PBE0 gives alpha-cristobalite silicon(IV) oxide a calculated width of the largest electronic gap close to EF of 8.098 eV and a calculated energy gap between occupied and unoccupied states of 8.098 eV. Experiment gives SiO2 (amorphous, fused silica) a band gap of 9.0 eV (298 K). LDA gives α-molybdenum(IV) telluride a calculated width of the largest electronic gap close to EF of 0.553 eV and a calculated energy gap between occupied and unoccupied states of 0.553 eV. As measured, it has a band gap of 1.0 eV (single crystal, resistivity versus temperature). r²SCAN predicts that the Va_O[0] defect (site 1 of 2) in monoclinic MgC4H4O4 [No. 5] (supercell of 26 atoms) has a calculated width of the largest electronic gap close to EF of 2.868 eV and a calculated energy gap between occupied and unoccupied states of 2.868 eV. HSEsol gives a neutral Te vacancy (site 1 of 3) in SnGe4Se2Te3 [Cm] (30-atom cell) a calculated width of the largest electronic gap close to EF of 0.549 eV and a calculated energy gap between occupied and unoccupied states of 0.549 eV. r2SCANh gives KCNS [Pbcm] a calculated width of the largest electronic gap close to EF of 5.228 eV and a calculated energy gap between occupied and unoccupied states of 5.228 eV. PBE+D3(BJ) predicts that the Cl_Se defect in 2H-WSSe [No. 186] (1 out of 8) has a calculated width of the largest electronic gap close to EF of 0.405 eV and a calculated energy gap between occupied and unoccupied states of 0.000 eV. In experiments on WSSe (P3m1), the optical gap is 1.9 eV (film, 1 layer, 0 K, photoluminescence). HSE predicts that a neutral O vacancy (site 6 of 10) in Ta3SbO10 [Pm] (28-atom cell) has a calculated width of the largest electronic gap close to EF of 3.231 eV and a calculated energy gap between occupied and unoccupied states of 3.231 eV. HSE gives the Ca_Li[0] defect in tetragonal lithium calcium orthosilicate [No. 121] (supercell of 32 atoms) a calculated width of the largest electronic gap close to EF of 6.188 eV, a calculated energy gap between occupied and unoccupied states of 0.731 eV, a net spin magnetization integrated over the cell of 1 μ_B and a maximum site-projected spin moment of 0.377 μ_B. HSEsol gives willemite-II Si3N4 [I-43d] a calculated width of the largest electronic gap close to EF of 5.411 eV and a calculated energy gap between occupied and unoccupied states of 5.411 eV. In the lab, Si3N4 (amorphous) shows a band gap of 5.0 eV (298 K). r²SCAN gives the Va_Al[0] defect (6-fold site) in mullite-type Bi2Al4O9 (supercell of 30 atoms) a calculated width of the largest electronic gap close to EF of 2.421 eV and a calculated energy gap between occupied and unoccupied states of 0.000 eV. rev-vdW-DF2 predicts that the Va_Se[0] defect (site 6 of 7) in trigonal ordered WSe1.75Te0.25 [No. 156] (supercell of 36 atoms) has a calculated width of the largest electronic gap close to EF of 0.441 eV and a calculated energy gap between occupied and unoccupied states of 0.441 eV. r2SCAN+D3(BJ) gives monoclinic Al7 S2 Se6 Sn1 [No. 8] (distant dopant pair) a calculated width of the largest electronic gap close to EF of 1.052 eV and a calculated energy gap between occupied and unoccupied states of 0.000 eV. GGA-PBEsol gives the F_O defect (site 3 of 4) in monoclinic ordered Hf0.5Zr0.5O2 [No. 11] (x_F = 6.25%) a calculated width of the largest electronic gap close to EF of 3.635 eV and a calculated energy gap between occupied and unoccupied states of 0.000 eV. HSE06@PBE predicts that calcite-type aluminium orthoborate has a calculated width of the largest electronic gap close to EF of 8.079 eV and a calculated energy gap between occupied and unoccupied states of 8.079 eV. r2SCAN+rVV10 gives a neutral S vacancy in PbS [P63mc] (36-atom cell) a calculated width of the largest electronic gap close to EF of 0.389 eV and a calculated energy gap between occupied and unoccupied states of 0.298 eV. When undoped PbS (Fm-3m) is measured, the band gap is 0.4 eV (298 K). PBE0@PBE predicts that a neutral Te vacancy (3-fold site) in rhombohedral Sb2Te3 [R-3m] (under +3% of biaxial strain in the (0001) plane, 35-atom cell) has a calculated width of the largest electronic gap close to EF of 0.975 eV and a calculated energy gap between occupied and unoccupied states of 0.975 eV. In the lab, undoped Sb2Te3 (R-3m) shows a band gap of 0.3 eV (300 K). HSE gives the W_Pb[0] defect in monoclinic lead tungsten oxide [No. 15] (supercell of 24 atoms) a calculated width of the largest electronic gap close to EF of 2.285 eV, a calculated energy gap between occupied and unoccupied states of 0.830 eV, a net spin magnetization integrated over the cell of 2 μ_B and a maximum site-projected spin moment of 1.730 μ_B. Experiment gives undoped PbWO4 (I41/a) an optical gap of 4.3 eV (exciton peak from polarized reflectivity). HSE predicts that the Va_Mg[0] defect in h-BN-type magnesium monoxide (supercell of 32 atoms) has a calculated width of the largest electronic gap close to EF of 4.042 eV, a calculated energy gap between occupied and unoccupied states of 0.471 eV, a net spin magnetization integrated over the cell of 2 μ_B and a maximum site-projected spin moment of 0.459 μ_B. Experiment gives undoped MgO (Fm-3m) a band gap of 7.6 eV. HSE predicts that the Lu_Hf defect in 1T-hafnium(IV) sulfide [No. 164] (1-in-9 doping, with +3% equibiaxial strain parallel to (0001)) has a calculated width of the largest electronic gap close to EF of 1.401 eV, a calculated energy gap between occupied and unoccupied states of 0.000 eV and a maximum site-projected spin moment of 0.054 μ_B. Experiment gives undoped HfS2 (P-3m1) a band gap of 1.96 eV (indirect). GGA-PBEsol gives the B_Be defect in tetragonal Be1 O4 Te1 [No. 82] (1 out of 5) a calculated width of the largest electronic gap close to EF of 2.410 eV and a calculated energy gap between occupied and unoccupied states of 0.000 eV. HSE gives Sn substituting for Ge (site 1 of 3) in Ge3Si7 [Cm] (1 in 9) a calculated width of the largest electronic gap close to EF of 1.017 eV and a calculated energy gap between occupied and unoccupied states of 1.017 eV. In experiments on Si0.70Ge0.30 (alloy, amorphous), the optical gap is 1.5 eV (film, hydrogenated (a-Si1-xGex:H)). GGA-PBEsol predicts that monoclinic Ge2 N4 Si1 [No. 6] has a calculated width of the largest electronic gap close to EF of 2.819 eV and a calculated energy gap between occupied and unoccupied states of 2.819 eV. GGA-PBE gives a sheet of Bi2 S1 Te2 a calculated width of the largest electronic gap close to EF of 0.936 eV and a calculated energy gap between occupied and unoccupied states of 0.936 eV. PBEsol0 gives the Va_S[0] defect (site 2 of 2) in monoclinic Cl1 Cu3 S3 Te1 [No. 8] (+0.5% biaxial strain in the (11-20) plane, 32-atom supercell) a calculated width of the largest electronic gap close to EF of 2.180 eV and a calculated energy gap between occupied and unoccupied states of 2.180 eV. r2SCANh predicts that trigonal Cd2 S3 Zn1 [No. 156] has a calculated width of the largest electronic gap close to EF of 2.314 eV and a calculated energy gap between occupied and unoccupied states of 2.314 eV. HSE gives monoclinic ordered PbHf0.5Ti0.5O3 [No. 8] a calculated width of the largest electronic gap close to EF of 3.627 eV and a calculated energy gap between occupied and unoccupied states of 3.627 eV. HSE06@PBE gives the S_Se[0] defect (site 2 of 2) in monoclinic ordered SnS1.5Se0.5 [No. 8] (supercell of 24 atoms) a calculated width of the largest electronic gap close to EF of 1.863 eV and a calculated energy gap between occupied and unoccupied states of 1.863 eV. LDA gives the In_Si defect in cubic hafnium(IV) silicate [No. 216] (1 out of 4) a calculated width of the largest electronic gap close to EF of 4.495 eV and a calculated energy gap between occupied and unoccupied states of 0.000 eV. In the lab, undoped HfSiO4 (amorphous) shows a band gap of 6.0 eV. LAK gives orthorhombic Cl1 La1 Te1 [No. 62] a calculated width of the largest electronic gap close to EF of 1.386 eV and a calculated energy gap between occupied and unoccupied states of 1.386 eV. HSEsol gives Ge substituting for N in a sheet of BN (1 in 16) a calculated width of the largest electronic gap close to EF of 2.576 eV, a calculated energy gap between occupied and unoccupied states of 1.790 eV, a net spin magnetization integrated over the cell of 1 μ_B and a maximum site-projected spin moment of 0.366 μ_B. HSE06@PBE gives the As_P[0] defect in orthorhombic As1 Mg3 P1 [No. 25] (supercell of 30 atoms) a calculated width of the largest electronic gap close to EF of 1.926 eV and a calculated energy gap between occupied and unoccupied states of 1.926 eV. HSE gives the I_Br defect in tetragonal Bi2 Br1 O4 Y1 [No. 123] (1 out of 4) a calculated width of the largest electronic gap close to EF of 2.216 eV and a calculated energy gap between occupied and unoccupied states of 2.216 eV.